Simulation summary

## PtAlIn (space group P4/nmm), SL with (m, n) = (1, 1)
SevenNet-l3i5 (machine-learned potential) results
volume: 19.8 Å³/atom

## AgInSe2 (space group Pmn21)
PET-OMat-S (machine-learned potential) results
volume: 29.3 Å³/atom
experiment: AgInSe2 (I-42d): volume = 27.27 Å³/atom (diffraction)

## TiTcPdAl (space group F-43m)
r²SCAN results
volume: 14.4 Å³/atom

## Ir4CoPtNi2 (space group P-4m2), SL with (m, n) = (1, 1)
r2SCAN+rVV10 results
volume: 12.8 Å³/atom

## Sc4Fe4Si3Ge (space group Pm)
r²SCAN results
remark: doubtful: a missing or small moment may come from starting with too little spin, or none
volume: 14.7 Å³/atom

## ZrSnS4 (space group C2/m)
r2SCAN+D3(BJ) results
volume: 23.1 Å³/atom

## Ca2Eu2As2O (space group I4/mmm), SL with (m, n) = (1, 1)
SevenNet-0 (machine-learned potential) results
volume: 24.0 Å³/atom

## ZnCdC2N4 (space group R-3m), SL with (m, n) = (1, 1)
r2SCAN+D3(BJ) results
volume: 11.8 Å³/atom